Curie-Weiss temperature: calculated and measured

CsCoCl3 (P63/mmc). Measurements give -100 K. Calculations give -32 K with r²SCAN+U+rVV10 fit to orders and -37 K with r²SCAN+U+rVV10.

Ni(SCN)2 (C2/m). In the lab it is 29 K (from the magnetic susceptibility, on a powder). Calculations give 75 K with r²SCAN+rVV10.

O3-type KCrO2. In the lab it is -220 K (from the magnetic susceptibility) and -160 K. Calculations give -9.3 K with r²SCAN+U.

spinel ZnCr2S4 (Fd-3m). Experiment gives 10 K (fit above 100 K), 18 K and 7.9 K (from the magnetic susceptibility). Calculations give 98 K with r2SCAN.

ilmenite NiTiO3 (R-3). Experiment gives -11 K and -13 K (ilmenite, dc susceptibility). Calculations give -1 K with r²SCAN+U.

hexagonal CsNiF3. Experiment gives 20 K. Calculations give 23 K with r²SCAN+U.

kosmochlor (NaCrSi2O6). Experiment gives -0.25 K (from the magnetic susceptibility, on a polycrystal). Calculations give 13 K with r²SCAN+U.

KCr3(SO4)2(OH)6 (R-3m). In the lab it is -54 K (jarosite). Calculations give -19 K with r²SCAN+U.

NiSO4 (Cmcm). Measurements give -82 K (orthorhombic). Calculations give -41 K with r²SCAN+U and -41 K with r²SCAN+U fit to orders.

thortveitite-type Mn2P2O7 (C2/m). Experiment gives -13 K (polycrystal, magnetic susceptibility) and -23 K (fit 195-770 K). Calculations give -2.1 K with r²SCAN+U.

trirutile NiTa2O6. Experiment gives -32 K (from the magnetic susceptibility, on a powder). Calculations give -14 K with r²SCAN+U.

Ca3ZnMnO6 (R-3c). Experiment gives -47 K (from a Curie–Weiss fit). Calculations give -20 K with r²SCAN+U.

pyrochlore Mn2In2O7. Measurements give 155 K. Calculations give 191 K with r²SCAN+U.

EuRu4P12 (Im-3). In the lab it is 18 K (filled skutterudite) and 21 K (filled skutterudite). Calculations give 17 K with r²SCAN+U.

LiNbO3-type MnTiO3. Experiment gives -175 K (II, high-pressure modification, magnetic susceptibility). Calculations give -118 K with r²SCAN+U fit to orders and -123 K with r²SCAN+U.

monoclinic NaNiO2. Measurements give 36 K (from the magnetic susceptibility, on a powder). Calculations give 6.3 K with r²SCAN+U.